Calculated properties

| Compound | Space group | System | expt. | Functional | Remark | Result |
|---|---|---|---|---|---|---|
| Nb3WPt4Si4 | Pm | - | - | DFT (LDA) | - | density of electronic states g(E) within roughly 0.4 eV on either side of the Fermi level 0.557 states/eV per atom |
| Co₃Al₂ | P4/mmm | - | - | optPBE-vdW | - | cell volume per atom 11.6 A^3/atom |
| ordered Hf₀.₂₅Zr₀.₇₅N | C2/m | -1.5% [100] uniaxial strain | - | vdW-DF2 | - | cell volume per atom 12.7 A^3/atom |
| InGa₃PSb₃ | Amm2 | - | - | DFT-PBEsol | doubtful | extinction coefficient k at 589 nm 1.637 |
| Hf₄Zr₄Mo₃WIr₄ | P-43m | (001) in-plane biaxial strain of +3%, no out-of-plane cell relaxation | - | hybrid DFT (HSE06) | - | density of electronic states g(E) within roughly 0.4 eV on either side of the Fermi level 0.723 states/eV per atom; E(ε) − E(0) 44.74 meV atom⁻¹; direction-averaged in-plane stress σip (positive for tension) 12.74 GPa |
| chalcopyrite zinc silicon arsenide | I-42d | (110) in-plane biaxial strain of -3.6%, no out-of-plane cell relaxation | - | PET-OMat-S+D3(BJ) (machine-learned potential) | - | E(ε) − E(0) 33.78 meV atom⁻¹; direction-averaged in-plane stress σip (positive for tension) -7.539 GPa |
| Ti2Rh4Ni2B | I4/mmm | - | - | DFT (r2SCAN) | - | unit-cell edge length a 5.547 Å; unit cell dimension c 7.374 Å; mass density 9.302 g/cm3; mean nearest-neighbour distance 2.136 Å; smallest first-neighbour distance of titanium 2.692 Å; maximum first-shell bond length around titanium 2.775 Å |
| NbAu₃ | Pmmn | - | - | r²SCAN+SOC | - | density of electronic states g(E) within roughly 0.2 eV on either side of the Fermi level 0.358 states/eV per atom |
| MgAg5 | C2/m | - | - | DFT (r2SCAN) | - | average distance from the Mg site to its 12 nearest neighbors 2.907 Å |
| MnGeF₄ | C2/c | - | - | DFT-PBEsol | without LO-TO splitting | highest-frequency Γ mode without LO–TO splitting 403 cm⁻¹ |
| orthorhombic perovskite sodium tantalate | Pnma | - | volume = 11.74 Å³/atom (diffraction) | DFT-PBEsol | - | cell volume per atom 11.8 A^3/atom |
| CaMnIrGe₂ | I-4m2 | - | - | DFT (r2SCAN) | - | cell volume per atom 17.8 A^3/atom |
| lanthanum arsenate (LaAsO₄) | I4₁/amd | under biaxial strain of -2% in the (001) plane | - | HSE06+BSE | doubtful | Eb (lowest direct exciton) 0.854 eV; 589 nm refractive index with excitonic contributions included 1.908 |
| FeNiTe | P-3m1 | - | - | r²SCAN+rVV10 | doubtful | enthalpy of formation -0.14 eV/atom |
| YCoZn₄ | F-43m | P = 10 GPa | - | rSCAN | - | average electron effective mass 0.71 mₑ |
| MnPtPdSn | F-43m | P = 4 GPa | - | DFT-PBEsol | - | unit-cell edge length a 6.291 Å; mass density 12.68 g/cm3; mean nearest-neighbour distance 2.724 Å; average distance from the Pd site to its 8 nearest neighbors 2.724 Å |
| In₂Ga₃P₄Sb | Cm | -1.2% [010] uniaxial strain | - | GAM | - | theoretical band gap 0.93 eV |
| PdSe2 | Pa-3 | at 10 GPa | PdSe2 (distorted pyrite-type orthorhombic, Pbca) at ambient pressure: band gap = 0.4 eV | r²SCAN+SOC | - | theoretical band gap 0.00 eV |
| Rb₂LiCrI₆ | P-3m1 | - | - | hybrid DFT (HSE06) | - | net magnetic moment μ 0.30 Bohr magnetons per atom |
| La₂PbSnO₆ | R3 | - | - | DFT (r2SCAN) | - | hole effective mass (harmonic mean over directions) 2.083 mₑ; median energy of optical excitations 7.429 eV |
| simple cubic Bi | Pm-3m | - | Bi (R-3m): volume = 34.99 Å³/atom (4 K, diffraction) | DFT (LDA) | - | cell volume per atom 32.8 A^3/atom |
| CaCu₂In | R-3m | - | - | OFR2 | - | enthalpy of formation -0.19 eV/atom |
| GeCu₂O₄ | C2/c | under biaxial strain of -0.5% in the (110) plane | - | PBEsol+DMFT | - | theoretical band gap 3.51 eV |
| Lu₂Mo₂C₃ | C2/m | under biaxial strain of +0.75% in the (001) plane | - | DFT (r2SCAN) | - | unit-cell edge length a 11.31 Å; b 3.360 Å; unit cell dimension c 5.561 Å; mass density 9.622 g/cm3; mean nearest-neighbour distance 2.145 Å; smallest first-neighbour distance of lutetium 2.345 Å |